Calculated properties

Sn2SbNbO6 [P4/mmm]; SevenNet-0 (machine-learned potential) (remark: without LO-TO splitting); highest zone-center phonon frequency 596 cm-1
YScAlN3 [Imm2, #44]; MACE-MPA-0+D3(BJ) (machine-learned potential) (remark: without LO-TO splitting); highest zone-center phonon frequency 608 cm-1
SiGe [Ama2], +2% uniaxial strain along [010], other dimensions held; GFN1-xTB (tight binding) (remark: without LO-TO splitting); highest zone-center phonon frequency 410 cm-1; vs experimental value: Si0.5Ge0.5 (diamond-type random alloy, Fd-3m): highest zone-centre phonon 490 cm⁻¹ (film, 300 K, Raman scattering)
normal spinel Mg2SnO4; DFT-PBE (remark: without LO-TO splitting); highest zone-center phonon frequency 677 cm-1